Computed values

Fe6Co5Ni in Pmmm, +0.8% uniaxial strain along [010] / EAM (force field) / atomic volume 11.4 Å³/atom
BaTi₂Sb₂S in P4/mmm, ε_[001] = +0.8%, uniaxial / PET-OMat-S (machine-learned potential) / atomic volume 24.9 Å³/atom
CaMgCuS₃ in P-6, ε_[0001] = +1%, uniaxial / DFT (PBE) / atomic volume 21.2 Å³/atom
In3AlSb4 in Cm, Cm order with 33% unlike pairs / PET-OMAD-S (machine-learned potential) / atomic volume 33.1 Å³/atom
Pb₃H₅Br in Cmc2₁, at 4.5 GPa / MACE-MPA-0 (machine-learned potential) / atomic volume 16.2 Å³/atom
α-quartz GeO₂ in P3₁21, ε_[11-20] = +1.5%, uniaxial / rigid-ion Morse (force field) / atomic volume 17.0 Å³/atom; vs experimental value: unstrained GeO2 (P3221): volume 13.53 Å³/atom (diffraction)
Sn₂ScTaO₆ in Fm-3m / DFT (PBEsol) / atomic volume 13.2 Å³/atom
chalcopyrite CdGeAs₂, -0.75% (001) biaxial strain / DFT (LDA) / atomic volume 24.2 Å³/atom
TaRuCoAl in P4mm / DFT (r2SCAN) / atomic volume 13.8 Å³/atom
HfTiTaN₃ in P-3m1, +0.75% (0001) biaxial strain / CHGNet 0.3.0 (machine-learned potential) / atomic volume 10.7 Å³/atom
Mn₅Pt₂Pd₃ in P2/m, +1.2% (010) biaxial strain / SevenNet-0 (machine-learned potential) / atomic volume 15.3 Å³/atom
Fe₃Co₃Si₂ in R3m, -1.5% (0001) biaxial strain / PET-OMat-S (machine-learned potential) / atomic volume 10.9 Å³/atom
rock-salt CeN / PBE+D3 / atomic volume 15.8 Å³/atom; vs experimental value: volume 15.73 Å³/atom (diffraction)
HfNbO₄ in Pc / DFT (PBEsol) / atomic volume 10.6 Å³/atom
Ga5AlN6 in Cm, +0.8% biaxial strain in the (010) plane / SevenNet-l3i5 (machine-learned potential) / atomic volume 11.7 Å³/atom
Cd₂Zn₆S₇Se in P3m1, -1.6% (0001) biaxial strain / DFT (PBEsol) / atomic volume 20.4 Å³/atom
CdHgSeTe in R3m, +2% (0001) biaxial strain / DFT (PBE) / atomic volume 34.2 Å³/atom
GeSi₇ in P-43m / GFN1-xTB (tight binding) / atomic volume 22.3 Å³/atom
Ni₈GeSi₃ in Imm2, at 4 GPa / GFN1-xTB (tight binding) / atomic volume 12.0 Å³/atom
PtRuNi₂Si₄ in Pm, +1.6% (001) biaxial strain / DFT (PBE) / atomic volume 13.7 Å³/atom
KCdSb in P4/nmm, +3% biaxial strain in the (001) plane / DFT (PBEsol) / atomic volume 32.3 Å³/atom
AlTaO₄ in P2/c / DFT (PBE) / atomic volume 10.3 Å³/atom; vs experimental value: AlTaO4 (C2/m): volume 11.73 Å³/atom (diffraction)
NaCl-type CuO / PET-OMat-S (machine-learned potential) / atomic volume 9.6 Å³/atom; vs experimental value: CuO (C2/c): volume 9.85 Å³/atom (diffraction)
Ga₂PAs in F-43m / DFT (LDA) / atomic volume 20.8 Å³/atom
cubic Cs₃AlF₆ in Fm-3m, ε_[111] = +2%, uniaxial / DFT (PBE) / atomic volume 21.0 Å³/atom; vs experimental value: unstrained Cs3AlF6 (Fm-3m): volume 20.26 Å³/atom (diffraction)
CsCl-type FeRh / MACE-MPA-0 (machine-learned potential) / atomic volume 13.7 Å³/atom; vs experimental value: volume 13.41 Å³/atom (diffraction)
PdNi7Ge4Si4 in Pm, +0.75% biaxial strain in the (001) plane / DFT (PBE) / atomic volume 13.4 Å³/atom
D88 V₅Si₃ / PET-OMat-S (machine-learned potential) / atomic volume 13.3 Å³/atom; vs experimental value: V5Si3 (I4/mcm): volume 13.21 Å³/atom (diffraction)
In₄P₃As in Amm2, ε_[001] = +2%, uniaxial / DFT (PBEsol) / atomic volume 26.2 Å³/atom
Nb₄GeC₃ in P-43m / DFT (PBE) / atomic volume 16.4 Å³/atom
Ce₃Ga in Pm-3m, at 1.5 GPa / DFT (LDA) / atomic volume 21.9 Å³/atom
AlSb in Pmmn, -0.8% (100) biaxial strain / SevenNet-0 (machine-learned potential) / atomic volume 23.6 Å³/atom; vs experimental value: unstrained AlSb (F-43m): volume 28.86 Å³/atom (diffraction)